Calculations on VZnC (space group I4/mmm) with r2SCAN meta-GGA yield a net magnetic moment of 0.0 μB/atom.

Calculations on InVO3 (space group Pnma) with r²SCAN+U (remark: the magnetic order is undecided) yield a net magnetic moment of 0.0 μB/atom.

Calculations on HfMo4C5 (space group I4/m) with r2SCAN meta-GGA yield a net magnetic moment of 0.0 μB/atom.

Calculations on Zn3WO5 (space group Cmc21) with r2SCAN meta-GGA yield a net magnetic moment of 0.0 μB/atom.

With HSE06 hybrid DFT, we obtain for W4ON5 (space group Cm) a net magnetic moment of 0.0 μB/atom.

With r2SCAN meta-GGA, we obtain for ZnNbF6 (space group P42nm) (remark: the magnetic order is undecided) a net magnetic moment of 0.0 μB/atom.

With r²SCAN+rVV10, we obtain for SnSb2O7 (space group C2/c) a net magnetic moment of 0.0 μB/atom.

With r²SCAN+rVV10, we obtain for ZrCO4 (space group I41/amd) a net magnetic moment of 0.0 μB/atom.

Calculations on MgGa2GeO6 (space group P21/c) with r2SCAN meta-GGA yield a net magnetic moment of 0.0 μB/atom.

With r²SCAN+rVV10, we obtain for CrI2 (space group Cmc21) a net magnetic moment of 0.0 μB/atom.

With r2SCAN meta-GGA, we obtain for MnFeGe (space group P-3m1) a net magnetic moment of 0.6 μB/atom.

Calculations on SrMn2N2 (space group I4/mmm) with r2SCAN meta-GGA yield a net magnetic moment of 0.0 μB/atom.

Calculations on NaCr3O8 (space group P21/c) with r²SCAN+U yield a net magnetic moment of 0.0 μB/atom.

With r2SCAN meta-GGA, we obtain for Cs2FeH8 (space group I-42m) a net magnetic moment of 0.0 μB/atom.

With r2SCAN meta-GGA, we obtain for MnCo2B2 (space group Cmmm) (remark: the magnetic order is undecided) a net magnetic moment of 1.2 μB/atom.

With r2SCAN meta-GGA, we obtain for Mn (space group P4132) a net magnetic moment of 0.0 μB/atom.

With r²SCAN+rVV10, we obtain for Tl9BiTe6 (space group I4/m) a net magnetic moment of 0.0 μB/atom.

Calculations on MoOBr3 (space group P42nm) with r²SCAN+U+rVV10 (remark: the magnetic order is undecided) yield a net magnetic moment of 0.2 μB/atom.

Calculations on AgSbTe3 (space group C2/m) with r²SCAN+rVV10 yield a net magnetic moment of 0.0 μB/atom.

Calculations on MoFe3Au3ZnSn (space group P4mm) with r2SCAN meta-GGA (remark: the magnetic order is undecided) yield a net magnetic moment of 0.8 μB/atom.

Calculations on Zr6AlGe (space group Cm) with r2SCAN meta-GGA (remark: the magnetic order is undecided) yield a net magnetic moment of 0.0 μB/atom.

Calculations on CeCo4Al (space group Cmmm) with r2SCAN meta-GGA (remark: the magnetic order is undecided) yield a net magnetic moment of 0.0 μB/atom. In the lab, CeCo4Al (alloy, P6/mmm) shows a saturation moment per atom of 0.3333 μB (4 K, magnetisation to 9 T).

Calculations on Be8SiC5 (space group P-4m2) with r2SCAN meta-GGA yield a net magnetic moment of 0.0 μB/atom.

Calculations on Y2PtZrO6 (space group Cm) with r2SCAN meta-GGA yield a net magnetic moment of 0.0 μB/atom.

With r2SCAN meta-GGA, we obtain for LaCu3O6 (space group C2/m) a net magnetic moment of 0.0 μB/atom.

Calculations on KGe3N3 (space group P21/c) with r2SCAN meta-GGA yield a net magnetic moment of 0.0 μB/atom.

Calculations on Mn5Ge3C (space group P63/mcm) with r2SCAN meta-GGA yield a net magnetic moment of 1.5 μB/atom.

Calculations on SrZnO (space group P4/nmm) with r2SCAN meta-GGA yield a net magnetic moment of 0.0 μB/atom.

With r²SCAN+rVV10, we obtain for Ni2Bi (space group I4/mmm) a net magnetic moment of 0.0 μB/atom.

Calculations on SrCo2Rh3 (space group P6/mmm) with r2SCAN meta-GGA yield a net magnetic moment of 0.0 μB/atom.

With OFR2, we obtain for MnCu2 (space group I4/mmm) a net magnetic moment of 1.3 μB/atom.

Calculations on Tl2Hg2Cd4Te7 (space group P42nm) with r²SCAN+rVV10 yield a net magnetic moment of 0.0 μB/atom.